DFT results

Compound & Space group & System & Functional & Result & experimental value \\
\hline
beta-Sr2SiO4 & P21/c & Mg substituting for Si, 1 in 4 & HSEsol & computed largest E$_{g}$ near the Fermi energy 3.226 eV; computed gap between the highest occupied and lowest unoccupied levels 2.083 eV; total spin magnetic moment of the cell 2 Bohr magnetons; highest spin moment of any atom 0.603 Bohr magnetons & - \\
cubic SnZrBa$_{2}$O$_{6}$ & Fm$\bar{3}$m & neutral antisite Zr on the Sn sublattice, supercell size: 40 atoms & hybrid DFT (HSE06) & computed largest E$_{g}$ near the Fermi energy 5.490 eV; computed gap between the highest occupied and lowest unoccupied levels 5.490 eV & undoped BaZr0.5Sn0.5O3 (alloy, Pm-3m): band gap = 4.2 eV (UV-vis diffuse reflectance at room temperature) \\